First-principles data

Compound	Symmetry	System	Theory	Remark	Result	observed
CdZnSi2P4	I-4	-	HSE06	-	computed band gap Eg 2.15 eV	-
V2YDyO8	I-4m2	-	HSE06	-	computed band gap Eg 3.99 eV	-
NbVCu2Ge4	P4mm	-	LDA	-	N(E) within ~0.2 eV of EF 0.317 states/eV per atom	-
L12 Pt3Sn	Pm-3m	+0.5% biaxial strain in the (111) plane	SCAN	-	N(E) within ~0.2 eV of EF 0.295 states/eV per atom; mean magnitude of the group velocity on the Fermi surface 3.424 10⁵ m/s; elastic strain energy 0.698 meV atom⁻¹; direction-averaged in-plane stress σip (positive for tension) 1.443 GPa	-
CdAuCs2I	P4/nmm	at 6 GPa	HSE06	-	lowest zone-center optical phonon frequency (negative if imaginary) 14.75 cm^-1	-
Ta2SrS4O2	C2	-	r2SCAN+D3(BJ)	-	computed band gap Eg 2.09 eV	-
ThCr2Si2-type Rh2SrAs2	-	-	PBEsol+DMFT	-	largest persistent d-electron local moment in the paramagnet 0.087 Bohr magnetons; largest unscreened (instantaneous) d-shell local moment 1.208 Bohr magnetons; QP mass enhancement 1.088	-
ZnNiLa2	Amm2	-	r²SCAN	-	first-shell Ni bond distance (max.) 3.178 angstrom	-
ordered Mg0.4Cd0.2Zn0.4Se	I-4m2	-	MACE-MPA-0 (machine-learned potential)	-	E_f -0.91 eV/atom	-
ordered Ga0.875Al0.125Sb	R3m	-	PET-OMAD-S (machine-learned potential)	-	bulk elastic modulus 48 GPa	-
TiSrBr6	R-3m	-	PBEsol	-	E_f -1.63 eV/atom	-
ordered In0.4Al0.6P	I-4m2	at 1 GPa	r²SCAN	without LO-TO splitting	highest optical phonon frequency at Γ 457 cm^-1	-
SrRhO6I	P312	-	r2SCAN+D3(BJ)-ATM	without LO-TO splitting	highest optical phonon frequency at Γ 676 cm^-1	-
Mg2SeTe	R3m	-3.6% biaxial strain in the (0001) plane	PET-OMat-S (machine-learned potential)	-	lowest zone-center optical phonon frequency (negative if imaginary) 41.38 cm^-1	-
Ga2Fr2Sb2O	C2/m	-	rVV10	-	computed Eg (direct) 0.411 eV	-
InTi3	P4/mmm	-	r²SCAN	-	N(E) within ~0.2 eV of EF 1.310 states/eV per atom; mean magnitude of the group velocity on the Fermi surface 2.419 10⁵ m/s	-
Ba2HFCl2	P-4m2	-	PBEsol	-	computed band gap Eg 3.68 eV	-
LaYCu2Ge2	P-3m1	-	PET-MAD-S 1.6 (machine-learned potential)	without LO-TO splitting	highest optical phonon frequency at Γ 218 cm^-1	-
tungsten oxytetrachloride (WOCl4)	I4	-1% biaxial strain in the (001) plane	rVV10	-	elastic strain energy 0.461 meV atom⁻¹; direction-averaged in-plane stress σip (positive for tension) -0.330 GPa	-
GaCdSc2	Immm	-	r2SCAN+rVV10	-	computed band gap Eg 0.00 eV	-
Al5Sb3Se3	Pmm2	-	HSE06	-	computed band gap Eg 1.50 eV	-
BiCd3I3	Pm	-	PET-OMat-S (machine-learned potential)	without LO-TO splitting	highest optical phonon frequency at Γ 153 cm^-1	-
Pd3Ti2	C2/m	-	HSE06	doubtful: it relaxed to a cell whose proportions differ from the given one's by over 8%	mean atomic volume 15.2 Å³/atom	Pd3Ti2 (Cmcm): volume = 15.33 Å³/atom (diffraction)
InAl3P3As	Pmm2	-	PBEsol	-	mean atomic volume 22.2 Å³/atom	-